DFT results

With SOGGA, we obtain for CdS (space group #160) an elastic tensor component C<sub>33</sub> of 95.91 GPa, an elastic tensor component C<sub>44</sub> of 14.67 GPa, a VRH Poisson's ratio of 0.378, an aggregate compressional wave velocity V<sub>P</sub> of 4.183 km/s, a transverse wave speed c<sub>T</sub> in a polycrystalline solid of 1.855 km/s and an elastic Debye temperature θ<sub>D</sub> of 214.5 K. Experimentally, CdS (P63mc) has a Poisson's ratio of 0.364 (isotropic average of measured elastic constants), a longitudinal speed of sound of 4.5 km/s (300 K) and a transverse speed of sound of 1.76 km/s. Experimentally, CdS (wurtzite, P63mc) has a Debye temperature of 215 K (calorimetric, low-temperature limit). Calculations on Ba<sub>3</sub>ScCo<sub>2</sub>O<sub>9</sub> (space group #164) with BEEF-vdW yield a N(E) within ~0.4 eV of E<sub>F</sub> of 0.655 states/eV per atom, a spin polarisation near the Fermi level of -59.54 % and a maximum spin magnetic moment on a single atom of 1.045 μ_B. With WC, we obtain for MoNbC2 (space group P-6m2) (at 5 GPa) a calculated band-gap energy of 0.00 eV. Calculations on BeCdHgSe<sub>3</sub> (space group #156) (biaxial ε<sub>∥</sub> = -0.5%, (0001) plane) with DFT-PBEsol yield a calculated band-gap energy of 0.25 eV.